Calculations on GaAl2P3 [P3m1] with DFT-LDA yield a static dielectric constant κ of 11. Calculations on MgTa<sub>2</sub>O<sub>6</sub> [P4<sub>2</sub>/mnm] with DFT (PBEsol) yield a directional harmonic mean hole mass ⟨1/m<sub>h</sub>*⟩⁻¹ of 1.998 m₀. Calculations on BiTaS<sub>2</sub>Se<sub>2</sub> [Cm] with PBE+D3(BJ) yield a volume per atom of 24 Å3/atom. With DFT (PBEsol), we obtain for NaSn<sub>2</sub> [I4/mmm] (on the lattice of NaIn2) an average nearest-neighbour interatomic distance of 3.236 Å and an average nearest-neighbor distance at the 12-coordinate Sn site of 3.289 Å. With revPBE, we obtain for hexagonal-diamond Ge (+1% uniaxial strain along [11-20], other dimensions held) an E(ε) − E(0) of 0.762 meV/atom and a uniaxial stress (+ tensile, − compressive) of 1.052 GPa. With SevenNet-0 (machine-learned potential), we obtain for LaBiGa2O6 [P-3m1] a Voigt–Reuss–Hill shear modulus of 39.50 GPa, a Young's modulus E in the Hill approximation of 108.5 GPa, an elastic constant C<sub>11</sub> of 164.8 GPa, an elastic constant C<sub>12</sub> of 122.7 GPa, an elastic constant C<sub>13</sub> of 131.0 GPa and an elastic constant C<sub>33</sub> of 207.2 GPa. Calculations on FeLa<sub>2</sub>BiO<sub>6</sub> [R-3] (-0.8% uniaxial strain along [1-100]) with DFT (r2SCAN) yield a volume per atom of 14 Å3/atom. With PBEsol+D3, we obtain for Al<sub>4</sub>TeSe<sub>2</sub>S [P3m1] (+2.25% shear strain between [1-100] and [11-20]) a calculated lowest direct bandgap of 1.126 eV. Calculations on PbSiCSn [P3m1] with DFT (PBEsol) yield an enthalpy of formation of 0.9 eV/atom. In the lab, Ga2H3P3O9 (P63/m) shows a = 7.914, c = 7.241 Å (diffraction). Calculations on Ga<sub>2</sub>H<sub>3</sub>P<sub>3</sub>O<sub>9</sub> [P6<sub>3</sub>/m] with DFT (PBE) yield a D<sub>calc</sub> of 2.999 g cm⁻³, an average nearest-neighbour interatomic distance of 1.538 Å, a unit-cell edge length a of 8.120 Å, a lattice constant c of 7.356 Å and an average nearest-neighbor distance at the 6-coordinate Ga site of 1.999 Å. With DFT (PBE), we obtain for TaVN<sub>2</sub> [P4/mmm] (remark: not the ground state) a density of electronic states g(E) within roughly 0.2 eV on either side of the Fermi level of 0.664 states/eV per atom, a Fermi velocity averaged over the Fermi surface of 4.745 10⁵ m/s, a spin polarization around the Fermi energy of 29.86 % and a maximum atom-resolved spin moment of 1.062 μ_B. Calculations on Li<sub>2</sub>Au<sub>2</sub>Sn<sub>2</sub>Sb<sub>3</sub>As [Fmm2] with SevenNet-l3i5 (machine-learned potential) yield a K<sub>0</sub> of 43 GPa. With DFT (PBE), we obtain for an ultrathin sheet of In<sub>2</sub>SeS (+4.8% uniaxial strain along a shortest lattice vector) an in-plane transverse strain of -1.382 %. Calculations on Ga4Al2P3As3 [Cm] (+2% uniaxial strain along [010]) with DFT (PBEsol) yield a calculated lowest direct bandgap of 0.866 eV. As measured, La2O3 (C-form, Ia-3) has an optical gap of 5.6 eV (film, onset of strong absorption, UV absorption edge). With GW (G0W0@PBE), we obtain for hexagonal La<sub>2</sub>O<sub>3</sub> [P-3m1] a calculated lowest direct bandgap of 5.335 eV. Calculations on B<sub>3</sub>NPAs [Cm] with GFN1-xTB (tight binding) yield a K<sub>0</sub> of 207 GPa. Calculations on Ba<sub>2</sub>TiSnO<sub>6</sub> [Pmm2] (+0.75% biaxial strain in the (001) plane) with rigid-ion Morse (force field) (remark: doubtful) yield a volume per atom of 14 Å3/atom. With DFT (PBEsol), we obtain for MgCd2HgTe4 [Cm] a volume per atom of 34 Å3/atom. With hybrid DFT (HSE06), we obtain for Ba<sub>3</sub>HfTi<sub>2</sub>O<sub>9</sub> [P4/mmm] a calculated lowest direct bandgap of 3.256 eV. Calculations on SnSiGe<sub>2</sub> [P3m1] (+1% biaxial strain in the (0001) plane) with PET-OMAD-S (machine-learned potential) yield a lowest zone-center optical phonon frequency (negative if imaginary) of 52.24 cm-1. Measurements on unstrained KAsF6 (R-3) find a volume of 14.17 Å³/atom (291 K, diffraction). Calculations on rhombohedral KAsF<sub>6</sub> (+1.5% uniaxial strain along [11-20]) with DFT (PBE) yield a volume per atom of 15 Å3/atom. Calculations on SrCaCu<sub>2</sub>O<sub>4</sub> [P4/mmm] (-0.5% biaxial strain in the (001) plane) with DFT (PBEsol) yield a volume per atom of 12 Å3/atom. With DFT (PBEsol), we obtain for a sheet of HgI2 a valence band maximum below the vacuum level of 6.0 eV. Calculations on Li<sub>2</sub>TaNbO<sub>6</sub> [R3] with DFT (PBE) yield a calculated lowest direct bandgap of 3.600 eV.